DFT results

WMg₆SO₁₂ (R3̄) by DFT (PBEsol) (remark: doubtful) => hole effective mass m_h* harmonically averaged over directions 5.029 m0
W₃TeO₁₂ (Pmm2) by DFT (r2SCAN) (remark: doubtful) => hole effective mass m_h* harmonically averaged over directions 1.610 m0
SnSiO₄ (C2) by vdW-DF-cx => hole effective mass m_h* harmonically averaged over directions 1.948 m0
PbIn2O4 (Ama2) by MS2 (remark: doubtful) => hole effective mass m_h* harmonically averaged over directions 1.894 m0
tetragonal lanthanum vanadate, +2% biaxial strain in the (100) plane by DFT (PBEsol) (remark: doubtful) => hole effective mass m_h* harmonically averaged over directions 1.460 m0
GaInSc₂S₆ (R3) by vdW-DF-cx => hole effective mass m_h* harmonically averaged over directions 3.205 m0, modulus of rigidity (Hill average) 27.17 GPa, Young's modulus (Voigt–Reuss–Hill average) 73.56 GPa, elastic constant C11 125.5 GPa, elastic constant C12 72.87 GPa
Zn₆HgBeS₈ (P3m1) by PBE+D3(BJ) => hole effective mass m_h* harmonically averaged over directions 0.763 m0
NbZr₂AlO₈ (I4̄), -2% uniaxial strain along [001] by DFT (PBEsol) (remark: doubtful) => hole effective mass m_h* harmonically averaged over directions 1.598 m0
KClF₂ (R3̄m) by DFT (PBEsol) => hole effective mass m_h* harmonically averaged over directions 2.401 m0
Ge₂SSe (Pmn2₁) by DFT-LDA => hole effective mass m_h* harmonically averaged over directions 0.238 m0
AlYSe₃ (R3c) by DFT (PBE) => hole effective mass m_h* harmonically averaged over directions 0.313 m0
K3NaS2O8 (P-3m1), +1.2% biaxial strain in the (10-10) plane by optB88-vdW (remark: doubtful) => hole effective mass m_h* harmonically averaged over directions 4.553 m0
Lu₂MgO₄ (I4/mmm), on the lattice of MgLa2O4 by DFT (PBEsol) => hole effective mass m_h* harmonically averaged over directions 1.233 m0
Ta₃SbO₁₀ (Pmm2), +2.4% uniaxial strain along [001] by optB88-vdW => hole effective mass m_h* harmonically averaged over directions 2.264 m0
ZrHf₂GeO₈ (Cm), on the lattice of Hf2TiGeO8 by DFT-LDA (remark: doubtful) => hole effective mass m_h* harmonically averaged over directions 4.422 m0
GeHf₂N₄ (Pm) by DFT (PBE) (remark: doubtful) => hole effective mass m_h* harmonically averaged over directions 2.125 m0
thortveitite-type cadmium pyroarsenate, +0.75% biaxial strain in the (001) plane by DFT (PBE) (remark: doubtful: the differences between the cells may be largely numerical noise or rounding) => hole effective mass m_h* harmonically averaged over directions 1.721 m0
SnPbO₂, 2D sheet, +1% uniaxial strain in its plane, at right angles to a shortest lattice vector by optB88-vdW => hole effective mass m_h* harmonically averaged over directions 3.972 m0
Zn₂HgCd₃S₆ (Cm), +2.4% uniaxial strain along [100], other dimensions held by DFT (r2SCAN) => hole effective mass m_h* harmonically averaged over directions 0.392 m0, energy relative to the unstrained structure 3.638 meV atom⁻¹, uniaxial stress (tension positive) 2.309 GPa
Zr2SiGeO8 (Pmmm), -1% biaxial strain in the (010) plane by DFT (PBEsol) => hole effective mass m_h* harmonically averaged over directions 2.342 m0, energy relative to the unstrained structure 4.139 meV atom⁻¹, mean in-plane stress (negative in compression) -6.079 GPa
HfAl₂SrO₆ (R32) by AM05 (remark: doubtful) => hole effective mass m_h* harmonically averaged over directions 1.984 m0
BiBr (bismuth monobromide) (C2/m), on the lattice of BiI by r2SCAN+D3(BJ) => hole effective mass m_h* harmonically averaged over directions 0.835 m0
cubic BaTiO3 (Pm-3m), +1.5% biaxial strain in the (001) plane, other dimensions held by optB88-vdW => hole effective mass m_h* harmonically averaged over directions 1.161 m0, energy relative to the unstrained structure 7.035 meV atom⁻¹, mean in-plane stress (negative in compression) 5.492 GPa
lambda-Ta2O5 (Pbam), at 10 GPa by DFT (PBEsol) => hole effective mass m_h* harmonically averaged over directions 1.679 m0
CsPbBr₃ (cesium lead tribromide) (Amm2), +2.4% uniaxial strain along [010] by DFT (PBEsol) => hole effective mass m_h* harmonically averaged over directions 0.210 m0, energy relative to the unstrained structure 1.696 meV atom⁻¹, uniaxial stress (tension positive) 0.673 GPa; vs experiment: unstrained CsPbBr3 (Pnma): hole mass = 0.24 m_e (single crystal, angle-resolved photoelectron spectroscopy)
Pb2HfTiO6 (P4mm) by DFT (PBE) => hole effective mass m_h* harmonically averaged over directions 0.514 m0
HgZnS2 (Cm) by DFT (PBEsol) => hole effective mass m_h* harmonically averaged over directions 0.204 m0
Al₂InN₃ (Cc), -2.25% biaxial strain in the (001) plane by DFT (PBEsol) => hole effective mass m_h* harmonically averaged over directions 0.794 m0, energy relative to the unstrained structure 15.16 meV atom⁻¹, mean in-plane stress (negative in compression) -9.193 GPa
ZnSn₅O₆ (P4mm) by DFT-LDA => hole effective mass m_h* harmonically averaged over directions 1.250 m0
SbTaO₄ (Cmmm) by DFT (PBE) => hole effective mass m_h* harmonically averaged over directions 1.255 m0, modulus of rigidity (Hill average) 57.86 GPa, Young's modulus (Voigt–Reuss–Hill average) 153.6 GPa
AlGaO₃ (R3c), at 2.5 GPa by DFT (PBEsol) => hole effective mass m_h* harmonically averaged over directions 1.495 m0
TiZr₂SiO₈ (Cmm2) by DFT (PBE) => hole effective mass m_h* harmonically averaged over directions 2.451 m0